{"formula": "Zn3BeSe3Te", "sg": "P3m1", "xc": "GGA-PBEsol", "atomic volume [Å^3/atom]": 22.4}
{"formula": "Zr2NbIn", "sg": "P4/mmm", "xc": "GGA-PBEsol", "elastic stiffness constant C13 [GPa]": 92.17, "elastic stiffness constant C33 [GPa]": 139.8, "elastic stiffness constant C44 [GPa]": 59.50, "polarization-averaged intraband plasma energy [eV]": 4.436, "free-carrier plasma energy in the ab plane [eV]": 4.980, "product of resistivity and electron mean free path, averaged over directions [10⁻¹⁶ Ω m²]": 10.64}
{"formula": "BCl", "sg": "P4_2/nmc", "case": "at p = 1 GPa", "xc": "HSE06+BSE", "electron–hole binding energy of the lowest direct excitonic state [eV]": 2.199, "energy of the first bright exciton [eV]": 3.295}
{"formula": "B2 RuV", "sg": "Pm-3m", "case": "+3% strain applied along the [111] axis", "xc": "OFR2", "atomic volume [Å^3/atom]": 13.3, "lab value": "unstrained RuV (Pm-3m): volume = 13.50 Å³/atom (diffraction)"}